First-principles data

The (111) surface of MgSc8In22TcS48 (space group P1) was studied in r²SCAN, where its surface formation energy equals 0.27 J/m^2.
Within r2SCAN+U, Ni19FeO20 (space group P-1) is found to have an atomic volume of 9.2 Å^3/atom.
YHf2 (space group No. 191) was studied in r²SCAN, where its ΔEf equals 0.20 eV/atom.
Within HSE06, PbBi2O4 (space group No. 4) is found to have a HSE06 band gap of the free-standing monolayer of 2.60 eV.
Within r2SCAN+rVV10, the HfGe7Se16 (100) surface (space group No. 81) (remark: perhaps lowered by a distortion) is found to have a surface formation energy of 0.55 J/m^2.
Within r²SCAN, the (110) surface of MoFeGe (space group F-43m) (no spin) is found to have a work function of 4.50 eV.
Within the study of adsorption in HSE06 (starting from r2SCAN's structures), the NbV7F16 (100) surface (space group No. 71) (slab: large) is found to have a DFT-HSE06 adsorption energy of atomic hydrogen of -0.32 eV.
Within r²SCAN, La2HgO2 (space group No. 139) is found to have a ΔEf of -2.67 eV/atom.
Cd2Mn3O8 (space group No. 12) was studied in r2SCAN+U (remark: the magnetic order is undecided), where its magnetic moment equals 0.69 μB per atom.
Within HSEsol, NdTiSbO6 (space group No. 2) is found to have a ΔEf of -2.74 eV/atom.
Within r²SCAN, Th2CAs (space group No. 166) is found to have a ρ_calc of 9.90 g/cc, an energy above the convex hull of competing phases of 6 meV per atom, an atomisation energy per atom of 6.60 eV/atom and a D(EF) of 0.45 per eV per atom.
Ir2OsAs2S4 (space group No. 14) (no spin) was studied in r²SCAN, where its atomic volume equals 16.1 Å^3/atom.
Within RPBE, the LiCo3O6 (10-1) surface (space group No. 12) (remark: relaxed again to a c axis 6% longer than its try's) is found to have an O adsorption energy (RPBE) of 2.77 eV, a Cl adsorption energy (RPBE) of 0.62 eV and a ΔE_O* − ΔE_Cl* (RPBE) of 2.15 eV.
Within r2SCAN+rVV10, Th4Ge3Bi (space group No. 139) is found to have a magnetic moment of 0.00 μB per atom.
CaSi4O9 (space group C2/m) was studied in r²SCAN, where its magnetic moment equals 0.00 μB per atom.
KTi2Mo7S18 (space group No. 187) was studied in r²SCAN, where its shear elastic modulus equals 16 GPa and its E equals 39 GPa.
Within r²SCAN, Hf4P3N2 (space group No. 194) is found to have a shear elastic modulus of 87 GPa and an E of 221 GPa.
K4Li2Ba3Mg3H18 (space group No. 164) (site: Ba1) was studied in PBEsol ΔSCF, scaled to measurement, where its estimated energy of the first Ce³⁺ 4f–5d absorption band equals 2.18 eV.
Sc2Ni2In (space group No. 127) was studied in r²SCAN, where its magnetic moment equals 0.00 μB per atom.
Within r²SCAN, Sn5Te6 (space group No. 166) is found to have a ρ_calc of 6.27 g/cc, an atomisation energy per atom of 2.97 eV/atom and a D(EF) of 0.439 per eV per atom.
Co3Zn4 (space group No. 139) was studied in r²SCAN, where its magnetic moment equals 0.72 μB per atom.
Rb5AgP2 (space group R-3m) was studied in HSE06, where its computed smallest valence-to-conduction band separation at the same k-point equals 1.67 eV and its computed SOC-corrected band gap equals 1.35 eV.
titanium monoarsenide (space group No. 194) was studied in r²SCAN, where its ΔEf equals -1.06 eV/atom.
Ra2OsO6 (space group No. 164) was studied in r²SCAN, where its compression modulus equals 80 GPa.
Li on Mg's site in PbMgCl6 (space group P-31c) was studied in r2SCAN+rVV10, against HSE06's band edges, where its acceptor CTL w.r.t. VBM equals 1.49 eV and its deepest defect energy level (above the VBM or below the CBM, whichever is closer) equals 1.37 eV.
Within r²SCAN, Ti2PtB3 (space group No. 164) is found to have a shear elastic modulus of 153 GPa and an E of 376 GPa.
FeAlVO4 (space group No. 74) was studied in r2SCAN+rVV10, where its atomic volume equals 10.0 Å^3/atom.
Within HSE06, Rb5CoSe4 (space group No. 36) is found to have a computed smallest valence-to-conduction band separation at the same k-point of 1.90 eV and a computed SOC-corrected band gap of 1.83 eV.
Within r²SCAN, potassium molybdate(VI) (space group No. 227) is found to have a ρ_calc of 3.24 g/cc, an energy above the convex hull of competing phases of 40 meV per atom and an atomisation energy per atom of 4.91 eV/atom. Experiment gives K2MoO4 (monoclinic, C2/m) a density of 3.105 g/cm³ (X-ray powder diffraction).
Within DD-r2SCANH with spin-orbit coupling, ZnBe4Se5 (space group No. 4) is found to have a minimum direct energy gap less the fundamental gap with the dielectric-dependent hybrid DD-r²SCANH of 0.37 eV.
Within r²SCAN, Li3Zn2Be2Al3S10 (space group Pna21) is found to have a ΔEf of -1.31 eV/atom.
Within r²SCAN, dysprosium(III) oxide (space group No. 12) (remark: 4f levels left out) is found to have a computed E_gap of 4.58 eV. As measured, Dy2O3 (Ia-3) has a band gap of 5.0 eV.